Calculated properties

The Mn_Sc defect (site 3 of 3) in ScYN2 in P3m1 (1 in every 9 substituted) was studied in BLYP (remark: doubtful: the moment doesn't fit the electron count, so bands are partly filled on this k-mesh), where its total spin magnetic moment of the cell equals 2.375 Bohr magnetons and its maximum spin magnetic moment on a single atom equals 2.501 Bohr magnetons.
CoNiGeSi in P21 was studied in DFT (PBE), where its D(E) averaged from about 0.2 eV below to about 0.2 eV above EF equals 0.473 states/eV per atom.
Within PBE+D3(BJ), the N_S defect (site 1 of 3) in Mo4S3Se5 in P3m1 (1 in every 9 substituted) is found to have an a of 3.222 Å, a lattice constant c of 24.89 Å, an average of the 3 shortest interatomic distances from the doping site of 2.003 Å and a change in average atomic volume of -0.870 %.
Within revPBE+SOC, the neutral Se_Te defect in Hf2SSe2Te in P3m1 (supercell size: 24 atoms, reference: pure elements) (remark: doubtful: it includes the strain energy of another functional's geometry) is found to have an E_f of -0.87 eV.
A two-dimensional crystal of GeSSe was studied in HSE06 hybrid DFT (remark: doubtful), where its valence band maximum below the vacuum level equals 6.56 eV.
Zn2TiTa3Si2 in Fmm2 was studied in AM05, where its cell volume per atom equals 15.0 Å³ per atom.
Within vdW-DF-C09, the neutral V_Te defect in In4TeSeS2 in P3m1 (supercell size: 32 atoms, reference: pure elements) (remark: doubtful: it includes the strain energy of another functional's geometry) is found to have an E_f of 1.25 eV.
Within PBE+D3(BJ), a two-dimensional crystal of TiHf2Se3Te3 in Cm (number of layers: 2) is found to have a cleaving energy of 0.51 J m⁻².
The neutral V_P defect in GaAl3P4 in P-43m (32-atom host supercell) was studied in DFT (PBE), where its mean radial displacement of the defect's first coordination shell (positive outward) equals -0.174 Å and its greatest distance moved by any host atom equals 0.222 Å.
Within r²SCAN+rVV10, a neutral Te vacancy in PbMgSeTe in R3m (28-atom cell, from the pure elements) (remark: doubtful: it includes the strain energy of another functional's geometry) is found to have an E_f of 2.05 eV.
the (010) WTi surface in Cmmm (film thickness 11.3 Å) was studied in DFT (PBE) (remark: doubtful: it includes the strain energy of another functional's geometry), where its specific surface energy equals 2.42 J m⁻².
the (010) M'-type TaYO4 surface (film thickness 16.6 Å) was studied in HSE06@PBE, where its EA equals 2.82 eV.
Within PBE+D3(BJ), the Cu_Zn defect in cubic ZnS (25% Cu doping) is found to have a computed gap between the highest occupied and lowest unoccupied levels of 0.000 eV.
Within DFT (PBEsol), the Pt_Fe defect in Fe2CdO4 in I41/amd (1 in every 8 substituted) is found to have an a of 6.094 Å and a change in average atomic volume of 1.780 %.
Within PBE+D3(BJ), a two-dimensional crystal of MoNb3S8 in R3m (1 layer thick) is found to have a computed energy band gap of 0.00 eV.
A sheet of β-GaSe in P63/mmc (3 layers) was studied in HSE06@PBE, where its computed energy band gap equals 2.15 eV. Experimentally, GaSe (P63/mmc) has an optical gap of 3.3 eV (nanostructure, 1 layer, cathodoluminescence).